DFT results

Crystal  Symmetry  System  expt.  Theory  Remark  Result
trigonal Se  -  +2% (0001) biaxial strain  unstrained Se (hexagonal selenium, P3121): band gap 1.8 eV (quoted experimental value)  HSE06@PBE  -  theoretical bandgap energy 1.21 eV
zircon-type BTaO₄  -  -  -  r2SCAN+D3(BJ)  -  static dielectric constant 14.2
Al₄P₂AsSb  Cm, #8  -  -  GFN1-xTB (tight binding)  -  lowest zone-center optical phonon frequency (negative if imaginary) 16.15 cm-1
Zr₈Mo₄CN₃  P-3m1, #164  at p = 4 GPa  -  r²SCAN  -  unit-cell parameter a 3.166 Å; c 28.98 Å; volumetric mass density 7.709 g/cm³; mean nearest-neighbour (NN) spacing 2.432 Å; shortest Zr–X distance (X in the first shell) 2.266 Å; maximum distance from Zr to its first-shell neighbors 2.279 Å
tin cadmium oxide (SnCdO₂)  Cm, #8  -  -  LDA  -  theoretical bandgap energy 0.99 eV
Zn₄Se₃Te  Cm, #8  -  -  PBEsol+D3(BJ)  -  theoretical bandgap energy 0.85 eV
intermetallic MnFePtNi  Pmmm, #47  -  -  MACE-MPA-0 (machine-learned potential)  -  bulk modulus B 183 GPa
Mo₂GeSn  P-6m2, #187  at p = 4 GPa  -  PBEsol  -  volume 16.5 Å^3/atom
InBNAs  R3m  on the lattice of InBNP  -  PET-OMat-S (machine-learned potential)  -  elastic tensor component C44 31.09 GPa
hafnium cobalt silicide (HfCoSi₂)  Pmmm, #47  -  -  PBE  -  volume 14.1 Å^3/atom
lead calcium copper selenide (PbCaCu₂Se₄)  P4/mmm, #123  -  -  PBE  -  D(E) averaged from about 0.2 eV below to about 0.2 eV above E_F 0.322 states/eV per atom
Rb₂AgSbCl₆  Fm-3m, #225  -  -  TPSS  -  volume 31.0 Å^3/atom
Y2C2IBr  -  sheet, +3% uniaxial strain in its plane, at right angles to a shortest lattice vector  -  LDA  doubtful: the k-mesh, or the interpolation on it, may be too coarse  D(E) averaged from about 0.2 eV below to about 0.2 eV above E_F 0.328 states/eV per atom
Mg3ZnO4  Pm-3m  +1.2% uniaxial strain along [111]  -  rigid-ion Morse (force field)  -  E(ε) − E(0) 1.148 meV atom⁻¹; stress along the uniaxial loading direction (positive for tension) 3.279 GPa
Fe2RhCo  Cmcm  +3% biaxial strain in the (001) plane  -  PBE  -  D(E) averaged from about 0.2 eV below to about 0.2 eV above E_F 0.916 states/eV per atom; near-E_F spin polarization -71.58 %; maximum spin magnetic moment on a single atom 2.993 μB; average in-plane normal stress (+ tensile, − compressive) 8.406 GPa
MnFePdNi5  Amm2  -2.4% uniaxial strain along [010]  -  PBE  -  maximum distance from Fe to its first-shell neighbors 2.640 Å; average strain perpendicular to the loading direction 0.923 %